Simulation summary

Calculations on CsIr(PO₄)₂ (C2/m) with DFT-r2SCAN yield a volume of 15.3 Å3/atom. Calculations on cubic spinel Co₂MnO₄ with DFT-r2SCAN yield a volume of 9.7 Å3/atom. Calculations on K4BeSb2 (R-3m) with DFT-HSE06 yield a volume of 40.8 Å3/atom. With DFT-r2SCAN, we obtain for Li₄CrTiO₆ (C2) a volume of 8.6 Å3/atom. Calculations on LiLuO₂ (Pnma) with DFT-r2SCAN yield a volume of 11.7 Å3/atom. Calculations on Nb₂IrB₂ (Pnnm) with DFT-PBE yield a volume of 12.1 Å3/atom. With r2SCAN+D3, we obtain for demicheleite-(Br) (BiSBr) (Pnma) a volume of 27.5 Å3/atom. As measured, it has a volume of 26.00 Å³/atom (diffraction). With r2SCAN+U, we obtain for FeP₂O₆ (C2/c) a volume of 12.2 Å3/atom. When it is measured, the volume is 12.09 Å³/atom (295 K, diffraction). With DFT-HSE06, we obtain for Na₂ZnGeO₄ (Pc) a volume of 13.4 Å3/atom. In experiments on it, the volume is 13.26 Å³/atom (diffraction). Calculations on PaSe₂Cl (P2₁/m) with DFT-r2SCAN yield a volume of 28.5 Å3/atom. With DFT-r2SCAN, we obtain for LuFeSi (Pnma) a volume of 16.8 Å3/atom. With HSE06+D3, we obtain for BiSeI (P6₃mc) a volume of 32.5 Å3/atom. Experimentally, BiSeI (Pnma) has a volume of 32.34 Å³/atom (293 K, diffraction). Calculations on NaLaOs4P4 (C2/m) (no spin) with r2SCAN+rVV10 yield a volume of 17.2 Å3/atom. Calculations on Li₂Ho₃F₁₁ (P1) with DFT-r2SCAN yield a volume of 12.9 Å3/atom. With DFT-r2SCAN, we obtain for Er₂NiGe₆ (Amm2) a volume of 18.7 Å3/atom. Calculations on Nb₂WB₂ (P4/mbm) with DFT-r2SCAN yield a volume of 12.3 Å3/atom. With r2SCAN+rVV10, we obtain for Lu2CdS4 (Fd-3m) a volume of 23.9 Å3/atom. In experiments on Lu2CdS4 (Fd-3m), the volume is 23.41 Å³/atom (diffraction). Calculations on C-type Pr₂O₃ with DFT-r2SCAN yield a volume of 17.8 Å3/atom. Experimentally, Pr2O3 (P321) has a volume of 15.40 Å³/atom (diffraction). With DFT-r2SCAN, we obtain for Be₂PF (R3̄m) a volume of 13.0 Å3/atom. With DFT-PBEsol, we obtain for CrCoSi (P3m1) a volume of 10.8 Å3/atom. Calculations on NaMnWBr6 (P312) with r2SCAN+U yield a volume of 29.1 Å3/atom. With r2SCAN+U, we obtain for Cs₂CoO₃ (Cm) a volume of 22.8 Å3/atom. With r2SCAN+U+rVV10, we obtain for BaNi₃V₂O₈(OH)₂ (R3̄m) a volume of 11.4 Å3/atom. Experiment gives BaNi3V2O8(OH)2 (C2/m) a volume of 11.60 Å³/atom (293 K, diffraction). With r2SCAN+rVV10, we obtain for SrB₂O₄ (Aea2) a volume of 12.1 Å3/atom. Measurements on SrB2O4 (Pbcn) find a volume of 12.26 Å³/atom (293 K, diffraction). With DFT-r2SCAN, we obtain for YNiSi₂ (Cmcm) a volume of 16.1 Å3/atom. Calculations on D019 MoIr₃ with DFT-PBE yield a volume of 14.6 Å3/atom. When it is measured, the volume is 14.29 Å³/atom (diffraction). Calculations on Li₄Zn₃O₅ (I4̄m2) with DFT-PBE yield a volume of 10.3 Å3/atom. With r2SCAN+U+rVV10, we obtain for CsTi₂ICl₄ (Cmmm) a volume of 30.0 Å3/atom. Calculations on SrB₂O₃F₂ (P321) with DFT-HSE06 yield a volume of 9.8 Å3/atom. With r2SCAN+rVV10, we obtain for CsPbAs (R3m) a volume of 37.0 Å3/atom. Calculations on KLiMoO4 (P63) with DFT-r2SCAN yield a volume of 16.2 Å3/atom. With DFT-r2SCAN, we obtain for CsK₄CuO₃ (P4/mmm) (NSP calculation) a volume of 22.4 Å3/atom.